First-principles data

Calculations on IrGe [Pnma, #62] with r²SCAN+D4 yield a ΔEf of -0.34 eV/atom. Measurements on it find a formation enthalpy of -66.2 kJ/mol (by direct synthesis calorimetry).